O8 W3 Zn2 [P6$_{3}$mc] / DFT-HSE06 / computed band gap E$_{g}$: 3.0 eV
Ir2 O12 Sm5 [I4$_{1}$/a] / DFT-r2SCAN / shear modulus G: 64 GPa / Young's modulus E: 171 GPa
B2 Ge1 Mo4 Tc1 [I4/mcm] / isotropic Eliashberg theory in r2SCAN / isotropic Migdal–Eliashberg critical temperature: 15.8 K
spinel LiTi$_{2}$O$_{4}$ [Fd$\bar{3}$m] / DFT-r2SCAN / mean atomic volume: 11 Å3/atom; vs lab value: volume = 10.55 Å³/atom (diffraction)
O3 Rb2 Sn2 [I2$_{1}$3] / r2SCAN+rVV10 / computed band gap E$_{g}$: 1.6 eV
Na2O [Fm-3m] / DFT-r2SCAN / enthalpy of formation: -1.4 eV/atom; vs lab value: formation enthalpy = -99.4 kcal/mol (anti-fluorite, 298 K)
OsBe [P-6m2], (10-12) surface / DFT-r2SCAN / surface energy: 2.7 J/m2
(101)-oriented Ge1 Te4 surface [I$\bar{4}$2d] / r2SCAN+rVV10 (remark: perhaps lowered by a distortion) / surface energy: 0.3 J/m2